Simulation summary

When the (110) surface of Cs2KRhCl6 [Fm-3m] (7.4 Å film) is calculated with MACE-MPA-0 (machine-learned potential), the surface energy is 0.22 J/m².

When S substituting for Te in V3Te2 [I4/mmm] (1 in 10) is calculated with vdW-DF-cx, the density of states within about 0.4 eV of the Fermi level is 0.750 states/eV per atom.

We ran r²SCAN on 2H-Ag and found that its lattice constant a is 2.903 Å, its lattice constant c is 4.753 Å, its density is 10.33 g/cm³, its mean distance to the nearest neighbour is 2.903 Å and its shortest distance between two atoms is 2.903 Å. As measured, Ag (P63/mmc) has a = 2.93, c = 4.79 Å (diffraction). As measured, Ag (phase not stated) has a density of 10.5 g/cm³ (293 K, cubic).

When BeGeSb2 (110) [I-42d, #122] (8.2 Å thick film) is calculated with r²SCAN, the electron affinity is 4.71 eV.

We ran HSE on a (001)-oriented slab of SrNi2In2 (approximately 10 Å thick, indexed in the ordered unit cell, with Al on the outermost In sites) and found that its computed band gap is 0.00 eV.

When a neutral Ir_V center (site 2 of 5) in V14MoIr [P4/mmm, #123] (32-atom cell, chemical potentials of the pure elements) is calculated with SevenNet-l3i5 (machine-learned potential), the defect formation energy is -0.71 eV.

We ran DFT-LDA on D019 WIr3 (10-11) [P6_3/mmc, #194] (9.7 Å thick film) (remark: doubtful) and found that its density of states within about 0.2 eV of the Fermi level is 0.829 states/eV per atom.

When antiperovskite Fe3PtN is calculated with r²SCAN, the density of states within about 0.4 eV of the Fermi level is 0.686 states/eV per atom, the spin polarisation near the Fermi level is -74.16 % and the largest spin moment on one atom is 2.756 μB.

When Np2Rh2In [P4/mbm] is calculated with HISS, the net moment is 1.37 μB per atom.

When Ti2VSi2Ge (010) [Cmmm, #65] (12.8 Å thick film) is calculated with r²SCAN, the mean distance to the nearest neighbour is 2.558 Å, the distance between the film's outermost nuclei is 11.18 Å and the shortest distance between two atoms is 2.500 Å.

When Sr3MgIn2 (110) [P4/mmm, #123] (5.7 Å thick film) is calculated with r²SCAN, the mean distance to the nearest neighbour is 3.428 Å, the distance between the film's outermost nuclei is 3.545 Å and the shortest distance between two atoms is 3.420 Å.

We ran HSE on Ti8Al2C3N3 [P-3m1] and found that its energy of formation is -1.26 eV per atom.

We ran PET-OMat-S (machine-learned potential) on scheelite TmVO4 (001) (5.5 Å thick film) and found that its surface energy is 0.62 J/m².

We ran rVV10 on a neutral V_Te center in Nb2Se3Te [P-6m2, #187] (simulation box of 36 atoms) and found that its density of states within about 0.4 eV of the Fermi level is 0.721 states/eV per atom.

We ran r2SCAN+D3(BJ) on Hf2S2SeTe [P1] and found that its density of states within about 0.4 eV of the Fermi level is 0.140 states/eV per atom.

When Zn7Al (100) [I4/mmm, #139] (3.9 Å thick film) is calculated with HISS, the density of states within about 0.2 eV of the Fermi level is 0.361 states/eV per atom.

We ran HSE on FeNi5Ga2 (100) [I4/mmm, #139] (5.5 Å thick film) and found that its computed band gap is 0.00 eV.

When Pt2NiCu3 [C2/m, #12] is calculated with PET-OMat-S (machine-learned potential), the volume is 13.0 Å³ per atom.

When the (110) surface of Al2SiTe [I-42d] (10.5 Å film) is calculated with GGA-PBEsol, the surface energy is 0.71 J/m².

We ran WC on a neutral V_Te center (site 2 of 2) in Y8SiBi3Te4 [R-3m, #166] (simulation box of 32 atoms) and found that its density of states within about 0.4 eV of the Fermi level is 0.408 states/eV per atom.

When TiCu2Ag2Al [Amm2, #38] is calculated with OFR2, the density of states within about 0.4 eV of the Fermi level is 0.383 states/eV per atom.

When a Na_K center in Rb2KAg3Sb2 [R-3m, #166] (1/4 substitution) is calculated with rSCAN (remark: doubtful: it includes the strain energy of another functional's geometry), the substitution energy is 0.69 eV.

When IrPTe (010) [Pca2_1, #29] (6.1 Å thick film) is calculated with HISS, the electron affinity is 3.99 eV.

We ran r²SCAN on a Sn_W center in WO3 [P-42_1m, #113] (1/8 substitution) (remark: doubtful: the cells may differ in a second way, such as a distortion that only some of them made, so their differences needn't come from the stated change) and found that its substitution energy is 6.92 eV.

We ran HSE on AcSCl (110) [F-43m, #216] (7.4 Å thick film) and found that its surface energy is 0.49 J/m².

We ran WC on AgInSn [F-43m, #216] and found that its lowest optical phonon at the zone centre (negative if imaginary) is 102.1 cm⁻¹.

We ran GGA-PBEsol on a neutral O vacancy (site 3 of 4) in KH3Cu2S2O10 [C2/m] (36-atom cell) and found that its net spin moment of the cell is 4 μB and its largest spin moment on one atom is 0.631 μB.

We ran HSE on a P_N center in Th2NAsO [P3m1, #156] (1/6 substitution) and found that its computed widest gap near the Fermi level is 1.712 eV and its computed gap between filled and empty levels is 1.712 eV.

We ran HISS on Ti2In2N (10-11) [R-3m, #166] (5.4 Å thick film) and found that its computed band gap is 0.00 eV.

When In2B2PAs3 [Cm, #8] is calculated with PET-OMat-S (machine-learned potential) (remark: without LO-TO splitting), the top optical phonon is 593 cm⁻¹.

We ran DFT-LDA on Co4Pt5Cu [P4/mmm, #123] and found that its density of states within about 0.4 eV of the Fermi level is 1.181 states/eV per atom, its spin polarisation near the Fermi level is -45.52 % and its largest spin moment on one atom is 1.816 μB.

When a C_B center in MoAlB4 [Immm, #71] (1/16 substitution) is calculated with r²SCAN, the density of states within about 0.4 eV of the Fermi level is 0.267 states/eV per atom.